monoclinic LaTaO4 (P21/c): theory against experiment

Electronic dielectric constant. Calculations give 4.38 with r2SCAN shifted to the HSE06 gap, 4.38 with HSE06, 4.72 with r2SCAN and 4.47 with r2SCANh. Measurements give 4.63 (monoclinic P21/c, ceramic, 300 K, infrared reflectivity fit).

Volume. Calculations give 13.43 Å³/atom with PBEsol, 13.66 Å³/atom with r2SCAN, 13.98 Å³/atom with SevenNet-0 (machine-learned potential), 13.6 Å³/atom with r2SCANh, 13.52 Å³/atom with r2SCAN+rVV10, 13.95 Å³/atom with PBE, 13.95 Å³/atom with PET-OMat-S (machine-learned potential), 13.09 Å³/atom with LDA, 13.63 Å³/atom with HSE06, 13.29 Å³/atom with HSEsol and 13.96 Å³/atom with MACE-MPA-0 (machine-learned potential). In the lab it is 13.63 Å³/atom (diffraction) and 13.59 Å³/atom (diffraction).

Highest zone-center phonon (calculated without LO-TO splitting). Calculations give 866 cm⁻¹ with r2SCAN, 880 cm⁻¹ with HSE06 and 880 cm⁻¹ with r2SCANh. Measurements give 832 cm⁻¹ (polycrystal, 97.5% dense, infrared reflectivity fit).

Static dielectric constant. Calculations give 48.1 with HSE06, 62.8 with r2SCAN and 53.3 with r2SCANh. In the lab it is 21.2 (monoclinic P21/c, ceramic, 300 K, infrared reflectivity fit).